1. CsTlZn2Cl6 [C2/c]: r²SCAN+rVV10 volume 31.2 Å³/atom
2. EuRh2GeSi [I4mm]: r2SCAN volume 17.7 Å³/atom
3. La2ZrIrP2O2 [P-4m2]: r2SCAN volume 18.8 Å³/atom
4. Zn15Ga [P-6m2]: r2SCAN volume 14.8 Å³/atom
5. HfNbSb [Pnma]: r2SCAN volume 20.6 Å³/atom
6. LaRh3PtB [P6/mmm]: r2SCAN volume 15.9 Å³/atom
7. MgIr2Si2 [I4/mmm]: r2SCAN volume 15.6 Å³/atom
8. URh2Zn20 [Fd-3m]: r2SCAN volume 15.2 Å³/atom
9. Sc4CoIn [Immm]: r2SCAN volume 21.3 Å³/atom
10. RhZn3 [I4/mmm]: r2SCAN volume 13.4 Å³/atom
11. Fe2RhAu [I4/mmm]: r2SCAN volume 14.0 Å³/atom
12. La2ZnPdO6 [P21/c]: r2SCAN volume 12.5 Å³/atom
13. CsCl-type GdAg [Pm-3m]: r2SCAN volume 24.5 Å³/atom; vs expt.: volume = 24.11 Å³/atom (diffraction)
14. Ca4GaP [P4/mmm]: r2SCAN volume 29.8 Å³/atom
15. pyrite-type palladium diantimonide: r2SCAN volume 23.1 Å³/atom; vs expt.: volume = 22.45 Å³/atom (diffraction)
16. Na3Y2ScO6 [C2/m]: r2SCAN volume 13.1 Å³/atom
17. Fr2RuO2F4 [C2/m]: r2SCAN volume 19.8 Å³/atom
18. ZrV8W3 [P3m1]: r2SCAN volume 14.6 Å³/atom
19. PtGa2Al [Cmcm]: r2SCAN volume 16.4 Å³/atom
20. Mg3Zn2As4 [C2/m]: r2SCAN volume 19.9 Å³/atom
21. Ca3CuAl3Si2 [P-62m]: r2SCAN volume 19.9 Å³/atom
22. Y2Pd3Ge4 [Cmce]: r2SCAN volume 18.0 Å³/atom
23. K2SnBr4 [P21212]: r²SCAN+rVV10 volume 34.6 Å³/atom
24. NaCuMnTe3 [P21/m]: r²SCAN+rVV10 volume 25.1 Å³/atom
25. NaInSn2I6 [R3]: r²SCAN+rVV10 volume 41.3 Å³/atom
26. KMnBi [P4/nmm]: r²SCAN+rVV10 volume 30.6 Å³/atom
27. Ba2InSbS5 [Cmc21]: r²SCAN+rVV10 volume 26.8 Å³/atom
28. Ag2Zn6Ga3 [P-1]: r2SCAN volume 15.8 Å³/atom
29. C15H13Cl2CoN5S [P-1]: r²SCAN+rVV10 volume 11.8 Å³/atom
30. La2ScRh3Ge4 [P-4m2]: r2SCAN volume 19.8 Å³/atom
31. Au6In2Ga [P-3m1]: r2SCAN volume 21.2 Å³/atom
32. Cs6OBr3 [R-3c]: r²SCAN+rVV10 volume 45.0 Å³/atom